[HISS] Zr2N2Se in P6_3/mmc, #194, (0001) plane strained biaxially by +0.5%: minimum optical phonon frequency ω_min at the Γ point (imaginary modes negative) = 73.43 cm⁻¹
[HISS+SOC] cubic WO3, shear strain of +6.75% between the [001] and [110] directions: calculated Eg^dir = 3.070 eV, strain energy per atom = 15.89 meV/atom, shear stress τ = 5.681 GPa; vs expt.: unstrained WO3 (P21/c): smallest direct gap 3.5 eV (direct optical gap, photoelectrochemical)
[HSE06] ScInO3 in Pmn2_1, #31: calculated band gap = 3.8 eV
[SCAN+rVV10] ordered ZnS0.2Se0.8 in I-4, #82: calculated Eg^dir = 1.897 eV; vs expt.: ZnS0.2Se0.8 (P63mc): band gap 2.84 eV (nanostructure, UV-vis absorption edge)